Simulation summary

Compound  Space group  Case  Functional  Result  experiment
Sr3MgZr4O12  P-42m  -  SevenNet-l3i5 (machine-learned potential)  lowest optical-branch frequency at the BZ center (negative for an imaginary mode) -171.9 cm-1  -
Pd3Ni3Ag2AuGa6  R3  -  DFT-HSE06  electronic density of states near the Fermi level (within about 0.4 eV) 0.364 states/eV per atom  -
Ir8Ni  I4/mmm  [100] axis strained uniaxially by +1.5%  DFT-PBEsol  electronic density of states near the Fermi level (within about 0.2 eV) 1.077 states/eV per atom; total energy per atom referenced to zero strain 5.032 meV/atom; uniaxial stress σ (positive in tension) 7.538 GPa  -
A15 trichromium silicide  -  -  AM05  volume 11.0 Å^3/atom  volume = 11.81 Å³/atom (diffraction)
Ru3Te4  R-3m  at the lattice parameters of Pt3Te4  r2SCAN+rVV10  electronic density of states near the Fermi level (within about 0.2 eV) 0.809 states/eV per atom  -
GeSi8C  R3m  [11-20] axis strained uniaxially by -1.5%  DFT-r2SCAN  strain averaged over the two transverse directions 0.338 %  -
ZrS2 (zirconium disulfide)  P63mc  -  MACE-MPA-0+D3(BJ) (machine-learned potential)  volume 22.4 Å^3/atom  -
KTlAu2I4  I222  -  DFT-HSE06  electron effective mass 0.80 mₑ  -